When TiTa₂Ru₆Al₃ (space group #164) is calculated with DFT-r2SCAN, the N(E) within ~0.4 eV of E_F is 0.492 states/eV per atom.

When Cr4Al5 (space group I4/mmm) is calculated with DFT-r2SCAN, the N(E) within ~0.4 eV of E_F is 0.642 states/eV per atom, the spin polarisation of the electronic states near the Fermi level is 3.01 % and the max. atomic spin moment m_s is 2.888 Bohr magnetons.

When Ni₅GaAs (space group #123) is calculated with PBEsol+DMFT, the largest lasting magnetic moment of any d shell in the paramagnetic regime is 0.052 Bohr magnetons and the max. instantaneous d moment is 0.999 Bohr magnetons.

We ran optPBE-vdW on Pt2Ni3Al5 (space group P4/mmm) and found that its N(E) within ~0.2 eV of E_F is 0.382 states/eV per atom.

We ran DFT-PBEsol on a niobium-for-tantalum substitution (Nb_Ta) (site 2 of 2) in HfTi₂TaN₄ (space group #156) (dopant: Nb, 25%) and found that its N(E) within ~0.4 eV of E_F is 0.363 states/eV per atom.

When the (11-20) surface of CaAgF3 (space group R3c) (8.9 Å film) is calculated with HISS, the theoretical lowest direct band-gap energy E_dir is 5.137 eV.

When the (10-10) surface of NbMoSi (space group P-62m) (17.9 Å film) is calculated with DFT (LDA) (remark: doubtful: it includes the strain energy of another functional's geometry), the specific surface energy is 3.04 J m-2.

We ran PET-OMAD-S (machine-learned potential) on MgAl₃Sc₂Cd₂ (space group #71) and found that its compression modulus is 69 GPa.

When CaSnSeS (space group #119) is calculated with B3PW91, the mixing energy relative to CaSnS₂ and CaSnSe₂ in the P4/mmm structure is 9.204 meV atom⁻¹.

When K2Li2TiSe4 (space group C222) is calculated with DFT-HSE06, the E_onset (α = 10 μm⁻¹) is 3.476 eV, the reflectance (589 nm) is 14.28 %, the index of refraction at 589 nm is 2.215, the extinction coefficient at 589 nm is 0.000, the index of refraction at 193 nm is 2.179 and the extinction coefficient at 193 nm is 1.139.

When the (100) surface of LaNiAgSi2 (space group P4/nmm) (6.3 Å film) is calculated with DFT-HSE06 (remark: doubtful), the N(E) within ~0.2 eV of E_F is 0.477 states/eV per atom.

We ran DFT-PBEsol on Fe substituting for Al (next to 9 Al and 3 Mo) in MoAl5 (space group C2/c) (1 in 30) and found that its N(E) within ~0.4 eV of E_F is 0.273 states/eV per atom, its spin polarisation of the electronic states near the Fermi level is -15.67 %, its total spin magnetic moment of the cell is 2.614 Bohr magnetons and its max. atomic spin moment m_s is 2.110 Bohr magnetons.

When an antimony-for-tin substitution (Sb_Sn) (site 3 of 5) in SiSn (space group #5) (site fraction 1/15) is calculated with r2SCAN-L (remark: doubtful: it includes the strain energy of another functional's geometry), the substitution energy E_sub is 0.47 eV.

When the (1 0 0) face of ScZr₂Ni₂ (space group #127) (10.9-Å-thick slab) is calculated with DFT-r2SCAN, the work function is 3.87 eV.

Experimentally, Cd0.5Zn0.5S0.5Se0.5 (wurtzite, P63mc) has a band gap of 2.45 eV (film, 300 K, optical transmission). When a neutral zinc-on-cadmium antisite (Zn_Cd) (next to 4 Se) in CdZnSSe (space group #156) (48 atoms/cell) is calculated with r2SCAN+D4, the theoretical widest band gap in the vicinity of the Fermi level is 1.227 eV and the theoretical gap between the highest occupied and lowest unoccupied levels is 1.227 eV.

We ran MACE-MPA-0 (machine-learned potential) on SnPbTi₂O₆ (space group #107) and found that its E_form is -2.48 eV per atom.

We ran DFT-HSE06 on Ca2Rh2Sb (space group C2/c) (remark: doubtful: it includes the strain energy of another functional's geometry) and found that its E_form is -0.83 eV per atom.

We ran DFT-r2SCAN on a neutral titanium vacancy defect (Vac_Ti) (next to 3 N) in Ti₅Al₂CN₂ (space group #166) (40 atoms/cell) and found that its mean radial displacement of the defect's first coordination shell (positive outward) is 0.067 Å and its maximum atomic displacement in the host lattice is 0.081 Å.

We ran DFT-PBEsol on Ba₅SeS₃Te (space group #8) and found that its average volume per atom is 34.4 Å3/atom.

We ran DFT (LDA) on a (110) slab of Sr₂PdAg (ca. 13 Å thick, outermost silver exchanged for lithium) and found that its theoretical E_g is 0.00 eV.

We ran DFT-HSE06 on BaGaGe (space group #187) and found that its theoretical E_g is 0.00 eV.

When TaW2 (space group P63/mmc) is calculated with rMS-RPBEl (remark: doubtful: it includes the strain energy of another functional's geometry), the E_form is 0.10 eV per atom.

When Mg₄MnSTe₄ (space group #82) is calculated with PET-OMat-S+D3(BJ) (machine-learned potential), the E_form is -0.79 eV per atom.

We ran HISS+SOC on a (010) slab of InPd₄Sb₃ (slab thickness of about 11 Å, indexed in the ordered cell, Sb atoms nearest the surface replaced with As) and found that its N(E) within ~0.2 eV of E_F is 0.377 states/eV per atom.

We ran HSEsol on TaPd₂ (space group #139) and found that its theoretical E_g is 0.00 eV.

When a neutral nitrogen vacancy defect (Vac_N) (site 4 of 5) in Ga₆N₅As (space group #8) (24 atoms/cell) is calculated with DFT-HSE06, the N(E) within ~0.4 eV of E_F is 0.146 states/eV per atom.

Experimentally, undoped Bi2Se3 (tetradymite, R-3m) has a band gap of 0.27 eV (298 K). We ran DFT-HSE06 on a vanadium-for-bismuth substitution in rhombohedral bismuth triselenide (site fraction 1/14) (remark: doubtful) and found that its theoretical widest band gap in the vicinity of the Fermi level is 1.080 eV and its theoretical gap between the highest occupied and lowest unoccupied levels is 1.080 eV.

We ran DFT-HSE06 on a bismuth-for-calcium substitution (Bi_Ca) in calcium fluoride (CaF₂) (space group #225) (site fraction 1/16) and found that its total spin magnetic moment of the cell is 1 Bohr magnetons and its max. atomic spin moment m_s is 0.475 Bohr magnetons.

When a neutral carbon-on-nitrogen antisite (C_N) (site 2 of 3) in Hf₂Zr₄CN₅ (space group #47) (48 atoms/cell) is calculated with r2SCAN+SOC, the N(E) within ~0.4 eV of E_F is 0.292 states/eV per atom.

When Hf4Ru5Sn (space group P4/mmm) is calculated with r2SCAN+SOC, the N(E) within ~0.2 eV of E_F is 0.205 states/eV per atom.

We ran DFT-PBEsol on the (010) surface of BaAu2VSe4 (space group I222) (7.8 Å film) and found that its work function is 4.60 eV.

When a neutral aluminum-on-indium antisite (Al_In) (site 3 of 3) in In₅AlP₆ (space group #25) (24 atoms/cell) is calculated with DFT-r2SCAN, the mean radial displacement of the defect's first coordination shell (positive outward) is -0.140 Å and the maximum atomic displacement in the host lattice is 0.146 Å.